DFT results

1. trigonal ScAl4BN6 (P3m1), at a pressure of 4.5 GPa: SevenNet-l3i5 (machine-learned potential) mean atomic volume 10.3 Å^3/atom
2. orthorhombic BaSrZrTiO6 (Pmm2), (001) plane strained biaxially by +3%: HSEsol calculated minimum direct band gap 4.059 eV
3. trigonal Zn2Mn2SeTe3 (P3m1): WC mean atomic volume 22.2 Å^3/atom
4. tetragonal ordered GaP0.5Sb0.5 (P-4m2): CHGNet 0.3.0+D3(BJ) (machine-learned potential) (remark: doubtful: it relaxed to a cell whose proportions differ from the given one's by over 8%) mean atomic volume 23.7 Å^3/atom
5. PdNiSi2 (Pmc21), -2.4% uniaxial strain along [100]: PBEsol electronic density of states near the Fermi level (within about 0.2 eV) 0.287 states/eV per atom, σ (uniaxial, tension positive) -1.717 GPa
6. trigonal Mg2Cd2Se3Te (P3m1), biaxially strained by +3.6% in the (0001) plane, cell otherwise fixed: PBE0 calculated energy gap 2.37 eV
7. trigonal CuIn2 (P-3m1), at a pressure of 2 GPa: PET-MAD-S 1.6 (machine-learned potential) lowest optical phonon frequency at Γ (imaginary shown as negative) 64.15 cm⁻¹
8. wurtzite LiF (P63mc): PBEsol mean atomic volume 10.0 Å^3/atom [experiment: LiF (Fm-3m): volume 8.17 Å³/atom (diffraction)]